HSEsol+SOC predicts that TaNb3CN (Cm, monoclinic) (using the TaMo3CN cell parameters) has a calculated electronic band gap of 0.00 eV.

HSE06 hybrid DFT gives Zr2AlC (R3m) a calculated electronic band gap of 0.00 eV.

HSE06+D3 predicts that the molybdenum chloride MoCl6 (P-31m, trigonal) (at a pressure of 2 GPa) has a calculated electronic band gap of 1.75 eV.

HSEsol predicts that the W-Ti-Cr compound W2TiCr3 (Amm2, orthorhombic) has a calculated electronic band gap of 0.00 eV.

DFT (PBEsol) predicts that In2AlN3 (P-3m1) (+2.4% biaxial strain in the (0001) plane) has a calculated electronic band gap of 0.81 eV.

DFT-LDA gives ordered Au4Sn0.5Si0.5 (P-42m, tetragonal) a calculated electronic band gap of 0.00 eV.

TASK predicts that Mg2InSbO6 (R3, rhombohedral) has a calculated electronic band gap of 3.89 eV.

r²SCANh gives ordered In0.5Ga0.5N (R-3m, rhombohedral) (-0.8% (10-10) biaxial strain) a calculated electronic band gap of 1.75 eV. When In0.5Ga0.5N (alloy, wurtzite, P63mc) is measured, the band gap is 1.75 eV (film, 295 K, optical absorption).

DFT-LDA gives cubic Laves phase ZrNi2 a calculated electronic band gap of 0.00 eV.

r²SCAN+D3(BJ) predicts that ordered Mg0.4Zn0.6S (R3m, rhombohedral) has a calculated electronic band gap of 2.94 eV.

HSE06 hybrid DFT predicts that boron nitride (BN) (Fmm2, orthorhombic) (+1% (010) biaxial strain) has a calculated electronic band gap of 4.56 eV. In experiments on unstrained BN (phase not stated), the band gap is 6.4 eV (300 K, indirect).

LDA (VWN) gives ordered SnSe0.25Te0.75 (R-3m, rhombohedral) a calculated electronic band gap of 0.00 eV.

HSE06 hybrid DFT predicts that InAl2PAs2 (P3m1, trigonal) (-1% axial strain in the [0001] direction) has a calculated electronic band gap of 1.65 eV.

PBEsol+D3(BJ) gives CdMg3Te4 (Pmm2) a calculated electronic band gap of 1.98 eV. In experiments on CdMg3Te4 (alloy, F-43m), the band gap is 2.8 eV (film).

HSE06 hybrid DFT gives ordered Rb0.5Li0.5I (Cmcm, orthorhombic) a calculated electronic band gap of 4.81 eV.

HSE06 hybrid DFT gives ordered PbGe0.5Si0.5S4 (C2/m, monoclinic) a calculated electronic band gap of 0.51 eV.

HSE06 hybrid DFT predicts that Sc3AlN4 (Pm-3m) (+1.5% biaxial strain in the (001) plane) has a calculated electronic band gap of 1.43 eV.

HISS predicts that the tungsten molybdenum chromium carbide WMoCrC3 (P-6, hexagonal) has a calculated electronic band gap of 0.00 eV.

PBE0 gives BaSeBr (Immm, orthorhombic) (using the BaSeI cell parameters) a calculated electronic band gap of 3.72 eV.

HSE06 hybrid DFT gives the Ti-Ir-Rh-Sn compound Ti2Ir3RhSn2 (C222, orthorhombic) a calculated electronic band gap of 0.00 eV.

HSE12s gives aluminium vanadate (AlVO4) (P2/c, monoclinic) a calculated electronic band gap of 3.14 eV.

PBEsol+D3(BJ) gives ordered MgSn0.5Si0.5N2 (I-42m, tetragonal) (-1.5% axial strain in the [100] direction) a calculated electronic band gap of 1.38 eV.

HSE06 hybrid DFT gives orthorhombic ruthenium diboride (under biaxial strain of +1% in the (100) plane, other dimensions fixed) a calculated electronic band gap of 0.00 eV. Measurements on unstrained RuB2 (orthorhombic layered, puckered boron honeycomb, Pmmn) find a band gap of 0 eV (metallic, no gap).

DD-RSH-CAM predicts that zirconium silicate (ZrSiO4) (P63mc, hexagonal) has a calculated electronic band gap of 9.31 eV. In experiments on ZrSiO4 (body-centred tetragonal, I41/amd), the band gap is 6.5 eV (approximate).

HISS gives Hf2SnS3Se3 (P3m1, trigonal) a calculated electronic band gap of 1.19 eV.

r2SCAN meta-GGA predicts that the Co-Ag-Ni compound Co3Ag2Ni3 (P3m1, trigonal) has a calculated electronic band gap of 0.00 eV.

B3LYP gives the lead hafnium tin oxide Pb2HfSnO6 (R3, rhombohedral) a calculated electronic band gap of 4.48 eV.

r²SCAN+rVV10 gives YLuAl2O6 (R-3) (on the lattice of YScAl2O6) a calculated electronic band gap of 5.18 eV.

DFT (PBEsol) predicts that ordered FeAl0.5Ga0.5Ge (P4mm, tetragonal) has a calculated electronic band gap of 0.00 eV.

HSE06 hybrid DFT predicts that Au4Si (I-42m) (-4.5% uniaxial strain along [110], other dimensions held) has a calculated electronic band gap of 0.00 eV.

HSE06 hybrid DFT gives the Co-Ni-Al compound Co2NiAl (P4/mmm, tetragonal) (-3% axial strain in the [110] direction) a calculated electronic band gap of 0.00 eV.

M06-2X gives KBaSeI (P4/mmm, tetragonal) a calculated electronic band gap of 5.11 eV.